Computed values

Task: estimate the HSE06 hybrid DFT result for an interstitial chromium atom in monoclinic ZrO2 (space group P2_1/c) (remark: further charges may be stable).
Answer: transition level above valence band (+4/+3) 0.76 eV, transition level below conduction band (+4/+3) 4.50 eV, transition level above valence band (+3/+2) 2.21 eV, transition level below conduction band (+3/+2) 3.05 eV, transition level above valence band (+2/+1) 3.77 eV and transition level below conduction band (+2/+1) 1.48 eV

Task: estimate the r2SCAN meta-GGA result for A15 Cr3Ge(100) (terminated by half a plane of Cr over Cr2Ge).
Answer: work function 3.99 eV

Q: What does r2SCAN with HSE06 band edges give for a lithium atom occupying a strontium lattice site in TaInSr2O6 (space group I4/m) (remark: The perfect crystal gains by a distortion that a defect or a carrier set off in another calculation, so it is probably unstable at 0 K, and these numbers are for the undistorted form)?
A: The transition level above valence band (0/-1) is 1.03 eV and the transition level below conduction band (0/-1) is 4.86 eV.

Q: What does r2SCAN meta-GGA give for the (001) surface of ThP7 (space group P212121) (ending in P over P and P)?
A: The surface energy is 0.66 J/m².

Task: estimate the r2SCAN+U result for GaFeCaO4(001) (space group Cmcm) (terminated by half a plane of CaO2 over FeGaO2, CaO2, FeGaO2, CaO2, FeGaO2, CaO2 and FeGaO2, from the bulk band edges).
Answer: electron affinity 1.55 eV

Task: estimate the HSE06 hybrid DFT result for migration of the palladium interstitial in ordered zinc blende GaInAs2 (charge state 0).
Answer: migration barrier (within the (0 0 1) plane) 0.19 eV

Q: What does r2SCAN meta-GGA give for gamma2-Al8Cr5(02-21) (terminated by 2 Cr over 2 Al and, on the other side, terminated by Cr over Al)?
A: The mean surface energy is 1.65 J/m² and the mean tensile surface stress averaged over directions is 0.6 N/m.

Q: What does r2SCAN+rVV10 give for CeK2I6 (space group R-3)?
A: The computed layer band gap is 1.15 eV, the computed layer least direct gap is 1.15 eV and the computed layer band gap with spin-orbit coupling is 1.05 eV.

Task: estimate the r2SCAN meta-GGA result for Pd2Mn(001) (space group Pnma) (terminated by Pd over Mn).
Answer: work function 4.21 eV

Task: estimate the r2SCAN with HSE06 band edges result for O vacancy in Cu2HgO4 (space group I41/a) (remark: further charges may be stable).
Answer: transition level above valence band (+2/+1) 0.51 eV, transition level below conduction band (+2/+1) 1.09 eV, transition level above valence band (+1/0) 1.45 eV and transition level below conduction band (+1/0) 0.16 eV

Q: What does r2SCAN meta-GGA give for the (001) surface of SnSiO3 (space group P2/c) (ending in half a plane of O over O, O and Sn2O, from the bulk band edges)?
A: The electron affinity is 3.01 eV.

When BiSb3Te6 (alloy, R-3m) is measured, the band gap is 0.17 eV (FTIR absorption edge).
Q: What does r2SCAN+rVV10 give for BiSb3Te6 (space group Cm)?
A: The computed least direct gap with spin-orbit coupling is 0.15 eV.